First-principles data

## Rb₂SiGeH₆ in No. 6
HISS results
mean atomic volume: 19 Å³/atom

## Ti4CuZn in P4/mmm
HSE03 results
mean atomic volume: 16 Å³/atom

## Bi₂LuK₃O₈ in No. 164
GGA-PBEsol results
mean atomic volume: 18 Å³/atom

## InGaAsSb in No. 156
LDA results
mean atomic volume: 28 Å³/atom

## Al₂SrP₂ in No. 166
r²SCAN results
mean atomic volume: 23 Å³/atom

## PbSn₃Si₂ in No. 44
SG4 results
mean atomic volume: 30 Å³/atom

## AgSrGe₃ in No. 107
MACE-MPA-0 (machine-learned potential) results
mean atomic volume: 23 Å³/atom

## SnIn₂ZnN₄ in No. 121
SOGGA results
mean atomic volume: 14 Å³/atom

## HfZn₆O₈ in No. 225
r2SCAN+D3(BJ) results
mean atomic volume: 11 Å³/atom

## RuSc₂Mg₃ in No. 123
LDA results
mean atomic volume: 20 Å³/atom

## GaIn₂Sb₂As in No. 156
GGA-PBEsol results
mean atomic volume: 30 Å³/atom

## ZnScAsO in No. 129
GGA-PBEsol results
mean atomic volume: 15 Å³/atom

## CdAu₂ in No. 71
PET-OMAD-S (machine-learned potential) results
mean atomic volume: 18 Å³/atom

## AuCsS₂ in No. 127
BEEF-vdW results
mean atomic volume: 31 Å³/atom

## CrVO4-type InPO₄
r²SCAN results
mean atomic volume: 12 Å³/atom
lab value: volume = 11.75 Å³/atom (diffraction)

## Zn₃PbSe₃Te in No. 156
r2SCAN+rVV10 results
mean atomic volume: 27 Å³/atom